Simulation summary

## MnCo3B4 (Pm)
DFT-r2SCAN results
net magnetization: 0.3 μB/atom
experiment: Co0.75Mn0.25B (alloy, Pnma): saturation moment per atom 0.2646 μB (VSM)